DFT results

We ran r²SCAN on orthorhombic GaYGeO₅ [Pbam, #55] (without spin polarization) and found that its volume is 10.9 Å³ per atom.
When rhombohedral GaSbTe₃ [R3m, #160] is calculated with PBE+D3, the volume is 28.6 Å³ per atom.
Experimentally, Ba2ZnS3 (Pnma) has a volume of 26.74 Å³/atom (diffraction). When orthorhombic barium zinc sulfide (Ba₂ZnS₃) [Pnma, #62] is calculated with r2SCAN+rVV10, the volume is 26.4 Å³ per atom.
We ran r2SCAN+rVV10 on full-Heusler Rh₂MnTi and found that its volume is 14.2 Å³ per atom.
We ran GGA-PBE on tetragonal zinc nickel oxide (ZnNi₂O₄) [I4₁/amd, #141] and found that its volume is 10.1 Å³ per atom.
When tetragonal rubidium potassium palladium iodide (RbKPdI₆) [I4̄, #82] is calculated with HSEsol, the volume is 37.2 Å³ per atom.
We ran HSEsol on orthorhombic NbTeCl [Pnma, #62] and found that its volume is 24.8 Å³ per atom.
We ran GGA-PBE on orthorhombic titanium palladium germanide (Ti₂Pd₄Ge₃) [Amm2, #38] and found that its volume is 15.9 Å³ per atom.
When rhombohedral strontium tin nitride (SrSnN₂) [R3̄m, #166] is calculated with r²SCAN, the volume is 14.5 Å³ per atom.
We ran r²SCAN on rhombohedral rubidium gold arsenide (Rb₃Au₃As₂) [R3̄m, #166] and found that its volume is 30.4 Å³ per atom.
When Tl2WO2F4 [C2] is calculated with r2SCAN+rVV10, the volume is 16.1 Å³ per atom.
In experiments on CHCl3 (Pnma), the volume is 20.42 Å³/atom (120 K, diffraction). We ran r2SCAN+D4 on orthorhombic chloroform (CHCl₃) [Pnma, #62] and found that its volume is 20.1 Å³ per atom.
We ran r2SCAN+rVV10 on orthorhombic zinc cobalt sulfide (ZnCo₂S₄) [Pmn2₁, #31] and found that its volume is 19.1 Å³ per atom.
When triclinic lithium iron oxide (Li₃Fe₅O₈) [P1, #1] is calculated with r²SCAN, the volume is 11.0 Å³ per atom.
When Hg2CuTi-type CoMn₂Ge is calculated with GGA-PBE, the volume is 11.8 Å³ per atom.
We ran r2SCAN+rVV10 on orthorhombic CrMnTeSeI [Pnma, #62] and found that its volume is 25.6 Å³ per atom.